zinc blende YN by r²SCAN -> crystal density 4.68 g/cm³, energy relative to the most stable decomposition products 293 meV/atom, cohesive energy of the solid 6.12 eV per atom [expt.: YN (Fm-3m): density = 5.9 g/cm³, cohesive energy = 1197 kJ/mol (heats of formation)]
cubic Fe1 Ir7 (Fm$\bar{3}$m, #225) by r²SCAN -> bulk elastic modulus 345 GPa
monoclinic C2 Mg1 N2 S2 (C2/c, #15), (100)-oriented surface by r²SCAN -> semilocal EA 3.13 eV, semilocal ionization energy 6.65 eV
rock-salt YS (Fm-3m), no spin by r²SCAN -> volume per atom 21.1 A^3/atom [expt.: YS (Fm-3m): volume = 20.65 Å³/atom (diffraction)]
monoclinic Nb2 O5 (C2/m, #12), (20$\bar{1}$)-oriented surface by r²SCAN -> r2SCAN-calculated energy of nondissociative adsorption of H$_2$ -0.06 eV
orthorhombic Ga2 Lu1 Pd1 (Cmcm, #63) by r2SCAN+rVV10 -> shear modulus μ 60 GPa, E 153 GPa
HfRhSn (P-62m), (20-21) surface by r²SCAN -> surface energy 1.51 J m-2
tilasite (CaMg(AsO$_4$)F), (100)-oriented surface by r²SCAN -> surface energy 0.61 J m-2
triclinic Ir1 O16 Zn7 (P1, #1) by r²SCAN -> formation enthalpy -0.81 eV per atom
tetragonal As2 In3 Na1 Se2 (P$\bar{4}$m2, #115) by G0W0 with spin-orbit coupling -> calculated E$_g$ 1.20 eV
hexagonal Bi3 Ga3 Zr10 (P$\bar{6}$2m, #189) by r²SCAN -> shear modulus μ 54 GPa, E 139 GPa
tetragonal Fe4 Ge2 Hf1 (P4$_2$/mnm, #136) by r²SCAN -> lowest energy change on exchanging the positions of two dissimilar atoms 0.98 eV
cubic Cu7 Zn16 Zr6 (Fm$\bar{3}$m, #225), (211)-oriented surface by PBEsol -> surface energy 1.83 J m-2
hexagonal Ge1 Te1 Zr2 (P6$_3$/mmc, #194), (10$\bar{1}$0)-oriented surface by RPBE -> non-dissociative N$_2$ adsorption energy with the RPBE functional -0.43 eV
tetragonal H1 La2 O1 Pb1 (I$\bar{4}$m2, #119) by r2SCAN+rVV10 -> crystal density 7.61 g/cm³, energy relative to the most stable decomposition products -30 meV/atom, cohesive energy of the solid 5.18 eV per atom, DOS(E$_F$) 0.23 per eV per atom
tetragonal Cs1 P1 Zn1 (P4/nmm, #129) by r²SCAN -> formation enthalpy -0.50 eV per atom